We ran GGA-PBEsol on rutile tungsten dioxide (under 3 GPa) and found that its volume per atom is 10.8 Å³ per atom. Measurements on WO2 (P21/c) at ambient pressure find a volume of 11.09 Å³/atom (diffraction).
We ran GGA-PBEsol on Ga7N3As3Sb (No. 44) and found that its volume per atom is 17.8 Å³ per atom.
We ran HSE06 on Mg2SnSe4 (No. 227) and found that its volume per atom is 24.6 Å³ per atom.
We ran r2SCAN-L on YbIrIn5 (No. 123) and found that its volume per atom is 23.3 Å³ per atom. In the lab, it shows a volume of 22.57 Å³/atom (diffraction).
When Hg2SO4 (P2/c) (-0.8% uniaxial strain along [010]) is calculated with rev-vdW-DF2, the volume per atom is 17.0 Å³ per atom. Experimentally, unstrained Hg2SO4 (P2/c) has a volume of 16.61 Å³/atom (diffraction).
When NaBiHf2O6 (No. 12) is calculated with MACE-MPA-0 (machine-learned potential), the volume per atom is 17.6 Å³ per atom.
We ran TM on LiNbN2 (R-3m) and found that its volume per atom is 12.4 Å³ per atom.
We ran r²SCAN on HfZrTaNbSn2 (No. 39) and found that its volume per atom is 21.0 Å³ per atom.
We ran rev-vdW-DF2 on pyrite-type platinum diantimonide (No. 205) and found that its volume per atom is 23.9 Å³ per atom. Experiment gives it a volume of 22.28 Å³/atom (diffraction).
When Ag3SbO4 (C2/c) is calculated with r²SCAN, the volume per atom is 15.8 Å³ per atom.
We ran r²SCAN on TaFeNi2 (No. 123) and found that its volume per atom is 12.1 Å³ per atom.
We ran HSE06 on NiPtAl12 (No. 2) and found that its volume per atom is 15.3 Å³ per atom.
We ran r2SCAN+D3(BJ)-ATM on C15H10O2 (No. 2) (under 2 GPa) and found that its volume per atom is 8.4 Å³ per atom. As measured, C15H10O2 (P-1) at ambient pressure has a volume of 9.78 Å³/atom (296 K, diffraction).
When C34H44 (P-1) is calculated with HSE06+D3, the volume per atom is 8.3 Å³ per atom. Measurements on it find a volume of 8.63 Å³/atom (223 K, diffraction).
We ran PET-OMat-S (machine-learned potential) on NbWOs6 (P-3m1) and found that its volume per atom is 15.0 Å³ per atom.
We ran PET-OMat-S (machine-learned potential) on Ti5Ru3Ga2 (No. 156) and found that its volume per atom is 15.8 Å³ per atom.